HfPd2P2 [P-3m1] by PET-MAD-S 1.6 (machine-learned potential) -> K_0 150 GPa
FeCoPd2P2 [P-4m2] by MACE-MPA-0 (machine-learned potential) -> K_0 170 GPa
YTi2Co3 [P4/mmm] by MACE-MPA-0 (machine-learned potential) -> K_0 125 GPa
monoclinic Sn8Bi2As3P [#6] by MACE-MPA-0 (machine-learned potential) -> K_0 43 GPa
trigonal Sc3NiAu2 [#164] by PBEsol -> K_0 116 GPa
hexagonal Ca6Pd2Ge [#189] by MACE-MPA-0 (machine-learned potential) -> K_0 35 GPa
orthorhombic In5PAs2Sb2 [#44] by PET-OMat-S (machine-learned potential) -> K_0 44 GPa
tetragonal Ti5AlSb2 [#140] by PET-OMAD-S (machine-learned potential) -> K_0 116 GPa
trigonal BaMgO2 [#152] by HSE06 -> K_0 86 GPa
BaInSnH [P3m1] by PBEsol -> K_0 38 GPa
rock salt scandium monosulfide by PBEsol -> K_0 111 GPa
hexagonal Zr3CoNi2Al3 [#189] by PBEsol -> K_0 150 GPa
hexagonal Zr3Ti3CoSe2 [#189] by r2SCAN -> K_0 140 GPa
Pt2Cu3 [P4/mmm] by PET-OMat-S (machine-learned potential) -> K_0 177 GPa
tetragonal Zr2Ti4CrN7 [#139] by MACE-MPA-0 (machine-learned potential) (remark: not the ground state) -> K_0 231 GPa
cubic LaSm3N4 [#221] by MACE-MPA-0 (machine-learned potential) -> K_0 142 GPa
tetragonal LaMoN2 [#123] by PET-OMAD-S (machine-learned potential) -> K_0 150 GPa
monoclinic Cu4GaFe3S8 [#5] by MACE-MPA-0 (machine-learned potential) (remark: not the ground state) -> K_0 56 GPa
FeRh5Pt4 [P4/mmm] by PET-OMat-S (machine-learned potential) (remark: not the ground state) -> K_0 194 GPa
monoclinic Ge2Te [#11] by r²SCAN+rVV10 -> K_0 37 GPa
tetragonal MnNi2Cu [#139] by PET-OMat-S (machine-learned potential) -> K_0 81 GPa
monoclinic Ga6Al4As3NP6 [#5] by PET-OMAD-S (machine-learned potential) -> K_0 81 GPa
orthorhombic strontium orthostannate [#70] by rigid-ion Morse (force field) -> K_0 56 GPa; vs experiment: Sr2SnO4 (I4/mmm): bulk modulus = 122 GPa (powder, synchrotron XRD in a diamond anvil cell)
monoclinic CuGaSTe [#9] by PBEsol -> K_0 70 GPa